{"formula": "europium zinc phosphide (EuZn2P2)", "sg": "P-3m1", "xc": "r2SCAN+rVV10", "unit cell dimension a [Å]": 4.043, "cell parameter along the c axis [Å]": 6.849, "experimental value": "a = 4.085, c = 7.002 Å (trigonal anti-La2O3 (CaAl2Si2) type, single crystal, 213 K, single-crystal X-ray diffraction)"}
{"formula": "AsI3", "sg": "R-3", "xc": "AM05", "remark": "it relaxed far from the starting structure", "unit cell dimension a [Å]": 7.202, "cell parameter along the c axis [Å]": 35.240, "experimental value": "a = 7.208, c = 21.436 Å (diffraction)"}
{"formula": "lead tantalum selenide (PbTaSe2)", "sg": "P-6m2", "xc": "BLYP", "unit cell dimension a [Å]": 3.571, "cell parameter along the c axis [Å]": 9.697, "experimental value": "a = 3.45, c = 9.35 Å (alpha phase, hexagonal, X-ray diffraction)"}
{"formula": "CsCl-type PdAl", "xc": "BLYP", "unit cell dimension a [Å]": 3.118, "experimental value": "a = 3.053 Å (B2, high-temperature phase, 560-700 C)"}
{"formula": "monoclinic WO2", "sg": "P21/c", "xc": "PBEsol", "unit cell dimension a [Å]": 5.563, "b [Å]": 4.901, "cell parameter along the c axis [Å]": 5.657, "interaxial angle β [degrees]": 120.87, "experimental value": "a = 4.86, c = 2.77 Å (distorted rutile, rutile-type subcell of distorted structure, on the paper's own axes)"}
{"formula": "FeB-type HfSi", "xc": "vdW-DF2", "unit cell dimension a [Å]": 7.033, "b [Å]": 3.846, "cell parameter along the c axis [Å]": 5.323, "experimental value": "a = 6.889, b = 3.772, c = 5.223 Å (diffraction, on the paper's own axes)"}
{"formula": "barium cobalt fluoride (BaCoF4)", "sg": "Cmc21", "xc": "r2SCAN+D3", "unit cell dimension a [Å]": 4.198, "b [Å]": 14.399, "cell parameter along the c axis [Å]": 5.817, "experimental value": "a = 4.21 Å (on the paper's own axes)"}
{"formula": "Ag5IO6", "sg": "R-3c", "xc": "PBEsol", "unit cell dimension a [Å]": 5.833, "cell parameter along the c axis [Å]": 32.597, "experimental value": "a = 5.937, c = 32.147 Å (diffraction)"}
{"formula": "chromium boride (Cr5B3)", "sg": "I4/mcm", "xc": "vdW-DF2", "unit cell dimension a [Å]": 5.510, "cell parameter along the c axis [Å]": 10.099, "experimental value": "a = 5.473 Å (tetragonal)"}
{"formula": "Fe2P-type Pt2Ge", "xc": "HSE06", "unit cell dimension a [Å]": 6.693, "cell parameter along the c axis [Å]": 3.549, "experimental value": "a = 6.683, c = 3.527 Å (Fe2P type)"}
{"formula": "Lu-Au compound LuAu2", "sg": "I4/mmm", "xc": "vdW-DF2", "unit cell dimension a [Å]": 3.820, "cell parameter along the c axis [Å]": 9.231, "experimental value": "a = 3.623, c = 8.875 Å (MoSi2 type)"}
{"formula": "hübnerite (MnWO4)", "xc": "vdW-DF3-opt2", "unit cell dimension a [Å]": 4.728, "b [Å]": 5.727, "cell parameter along the c axis [Å]": 4.991, "interaxial angle β [degrees]": 91.02, "experimental value": "a = 4.823, b = 5.753, c = 4.992 Å (monoclinic wolframite, 1.5 K, diffraction, on the paper's own axes)"}
{"formula": "Cs2AgBiCl6 double perovskite", "sg": "Fm-3m", "xc": "BLYP", "unit cell dimension a [Å]": 11.202, "experimental value": "a = 10.775 Å (powder X-ray diffraction at room temperature)"}
{"formula": "thallium oxide (Tl2O)", "sg": "R-3m", "xc": "rVV10", "unit cell dimension a [Å]": 3.618, "cell parameter along the c axis [Å]": 38.122, "experimental value": "a = 3.516, c = 37.84 Å (anti-CdI2 polytype, rhombohedral)"}
{"formula": "D0a NbNi3", "xc": "AM05", "unit cell dimension a [Å]": 4.191, "b [Å]": 5.042, "cell parameter along the c axis [Å]": 4.491, "experimental value": "a = 4.26, b = 5.116, c = 4.565 Å (diffraction, on the paper's own axes)"}
{"formula": "gold selenide (AuSe)", "sg": "C2/m", "xc": "RPBE", "remark": "it relaxed far from the starting structure", "unit cell dimension a [Å]": 13.489, "b [Å]": 3.778, "cell parameter along the c axis [Å]": 6.531, "interaxial angle β [degrees]": 96.14, "experimental value": "a = 8.355, b = 3.663, c = 6.262 Å (X-ray diffraction, on the paper's own axes)"}
{"formula": "half-Heusler HoNiSb", "xc": "r2SCAN", "unit cell dimension a [Å]": 6.286, "experimental value": "a = 6.29 Å (diffraction)"}
{"formula": "gallium bromide (GaBr3)", "sg": "P21/c", "xc": "r2SCANh", "unit cell dimension a [Å]": 9.022, "b [Å]": 5.793, "cell parameter along the c axis [Å]": 11.239, "interaxial angle β [degrees]": 107.94}
{"formula": "ThOTe", "sg": "P4/nmm", "xc": "r2SCAN+rVV10", "unit cell dimension a [Å]": 4.129, "cell parameter along the c axis [Å]": 7.642, "experimental value": "a = 4.118, c = 7.549 Å (PbFCl type)"}
{"formula": "sodium boride (NaB15)", "sg": "Imma", "xc": "rVV10", "unit cell dimension a [Å]": 5.848, "b [Å]": 10.283, "cell parameter along the c axis [Å]": 8.450, "experimental value": "a = 5.847, b = 10.298, c = 8.415 Å (diffraction, on the paper's own axes)"}
{"formula": "AlB2-type UB2", "xc": "vdW-DF3-opt2", "unit cell dimension a [Å]": 3.072, "cell parameter along the c axis [Å]": 4.016, "experimental value": "a = 3.136, c = 3.988 Å (AlB2 type)"}
{"formula": "rock-salt MgS", "sg": "Fm-3m", "xc": "r2SCAN", "unit cell dimension a [Å]": 5.204, "experimental value": "a = 5.2 Å (cubic, 298 K)"}
{"formula": "NaBa4Sb3O12", "sg": "Im-3m", "xc": "PBE0", "unit cell dimension a [Å]": 8.285, "experimental value": "a = 8.221 Å (cubic)"}
{"formula": "barium tin sulfide (BaSn2S5)", "sg": "Pccn", "xc": "r2SCAN", "unit cell dimension a [Å]": 6.703, "cell parameter along the c axis [Å]": 11.562, "experimental value": "a = 6.674, b = 10.607, c = 11.394 Å (293 K, diffraction, on the paper's own axes)"}
{"formula": "LaRh", "sg": "Cmcm", "xc": "HSE06", "unit cell dimension a [Å]": 3.968, "b [Å]": 11.344, "cell parameter along the c axis [Å]": 4.181}
{"formula": "weissbergite (TlSbS2)", "sg": "P-1", "xc": "r2SCAN0", "unit cell dimension a [Å]": 6.252, "b [Å]": 6.484, "cell parameter along the c axis [Å]": 11.860, "angle between the b and c axes [degrees]": 100.87, "interaxial angle β [degrees]": 98.19, "lattice angle γ [degrees]": 104.13, "experimental value": "a = 6.123, b = 6.293, c = 11.838 Å (on the paper's own axes)"}
{"formula": "awaruite (FeNi3)", "xc": "revPBE", "unit cell dimension a [Å]": 3.569, "experimental value": "a = 3.552 Å (Cu3Au (L1_2) type, ordered state)"}
{"formula": "Mn3Al2Si3O12", "sg": "Ia-3d", "xc": "revPBE+D3", "remark": "D3 may have made this false", "unit cell dimension a [Å]": 11.631, "experimental value": "a = 11.63 Å (293 K, diffraction)"}
{"formula": "potassium rhenium hydride (K2ReH9)", "sg": "P-62m", "xc": "HSE06", "unit cell dimension a [Å]": 9.551, "cell parameter along the c axis [Å]": 5.579, "experimental value": "a = 9.585, c = 5.532 Å (powder, synchrotron X-ray diffraction)"}
{"formula": "Li", "sg": "Im-3m", "xc": "r2SCAN+rVV10", "unit cell dimension a [Å]": 3.474, "experimental value": "a = 3.509 Å (298 K, isotopically 7Li)"}
{"formula": "face-centered cubic Ag", "xc": "HSE06", "unit cell dimension a [Å]": 4.140, "experimental value": "a = 4.09 Å (fcc, in calcined multiphase oxide composite powder, XRD Rietveld refinement)"}
{"formula": "sodium oxide (Na2O2)", "sg": "P-62m", "xc": "r2SCAN+D4", "unit cell dimension a [Å]": 6.143, "cell parameter along the c axis [Å]": 4.425, "experimental value": "a = 6.22, c = 4.47 Å (hexagonal)"}